Calculated properties

formula, space group, system, method, calculated maximum gap around the Fermi energy [eV], calculated energy gap between occupied and unoccupied states [eV], lab value
tin dichloride, C2/m, "neutral point defect Vac_Cl (site 2 of 3), 27-atom supercell", SOGGA, 1.089, 0.283, "undoped SnCl2 (Pnma): band gap 3.9 eV (300 K, diffuse reflectance)"
BeCdHg6Se8, P-42m, -, SCAN0, 1.261, 1.261, -
AlAs3Ga3P, Pmm2, "point defect Sn_Ga (next to 3 As and 1 P), on 1 of 12 sublattice sites", r²SCAN+D3(BJ), 1.203, 0.000, -
ordered InAs0.875Sb0.125, P-4m2, "neutral point defect Sb_As (site 3 of 3), 32-atom supercell", HSE06, 0.254, 0.254, -
AgF5Mg2, Cmcm, "point defect Br_F (site 3 of 3), on 1 of 30 sublattice sites", HSE06, 3.874, 3.874, -
Ba5Hf4S13, I4/mmm, -, HISS, 1.793, 1.793, -
As2In4NP, Pmm2, "neutral point defect P_In (next to 2 N), 32-atom supercell", M11, 4.343, 4.343, -
As2Ga5InP4, C222, "neutral point defect Vac_Ga (site 2 of 3), 24-atom supercell", PBEsol, 0.780, 0.000, -
F2HLi, R-3m, "point defect S_F, on 1 of 16 sublattice sites", PBEsol, 4.633, 0.000, -
AlBGaN3, Cmc2_1, "neutral point defect Al_B, 24-atom supercell", PBEsol, 3.523, 3.523, -
3R-CuO2Y, -, "point defect Al_Cu, on 1 of 7 sublattice sites", HSE06, 2.155, 2.155, undoped CuO2Y (phase not stated): optical gap 3.5 eV
Cd2SSe4Zn3, C2, "point defect Li_Zn (next to 1 S and 3 Se), on 1 of 9 sublattice sites", PBEsol, 1.149, 0.000, -